DFT results

We ran HSE06+D3(BJ) on triclinic C₁₆H₄F₁₀N₄ [P1̄] (at a pressure of 1 GPa) and found that its computed bandgap energy is 3.25 eV.

We ran r2SCAN meta-GGA on hexagonal Ti₂Mn₃Au intermetallic [P6₃/mmc] and found that its computed bandgap energy is 0.00 eV.

We ran r2SCAN meta-GGA on cubic strontium ruthenium aluminum oxide Sr₂RuAlO₆ [Fm3̄m] (+2% (001) biaxial strain) (remark: not the ground state) and found that its cell volume per atom is 11.7 Å3/atom.

We ran SevenNet-0 (machine-learned potential) on rhombohedral CaLaBiZrO₆ [R3] (remark: without LO-TO splitting) and found that its top zone-centre optical mode is 620 cm-1.

We ran TPSS on trigonal Pb₃Cd₃SSe₅ [P3m1] and found that its electron effective mass m* is 0.21 m_e.

We ran PET-OMat-S (machine-learned potential) on monoclinic chromium tantalum selenide CrTa₂Se₄ [C2/m] and found that its cell volume per atom is 19.7 Å3/atom.

We ran DFT (PBEsol) on tetragonal Cu₂In intermetallic [I4/mmm] and found that its cell volume per atom is 14.5 Å3/atom.

We ran mBEEF on tetragonal Pb₄GeSe₅ [I4] and found that its computed bandgap energy is 0.91 eV. Experimentally, Pb4GeSe5 (alloy, Fm-3m) has a band gap of 0.35 eV (300 K).

When monoclinic C₂₉H₂₃OP [Cc] (at a pressure of 1 GPa) is calculated with rVV10, the lattice constant a is 15.40 Å, the length of lattice vector b is 9.354 Å, the cell length c is 14.81 Å, the crystallographic density Dx is 1.368 g/cm3, the average nearest-neighbour interatomic distance is 1.149 Å and the distance from phosphorus to the closest atom in its first coordination shell is 1.512 Å. In the lab, C29H23OP (Cc) shows a = 15.88, b = 9.954, c = 15.133 Å (single crystal, 273 K, single-crystal X-ray diffraction, on the paper's own axes).

When monoclinic C₈H₄Br₂O₂ [C2/c] is calculated with rev-vdW-DF2 (remark: doubtful: it includes the strain energy of another functional's geometry), the formation enthalpy is -0.11 eV per atom.

When Ca4Ni4Si3Ge [R3] (+3% biaxial strain in the (0001) plane) is calculated with r2SCAN meta-GGA, the strain along the (0001) plane normal is -2.508 %.

When monoclinic SrRu₂GeAs [Cm] is calculated with rSCAN (remark: doubtful: it includes the strain energy of another functional's geometry), the formation enthalpy is -0.66 eV per atom.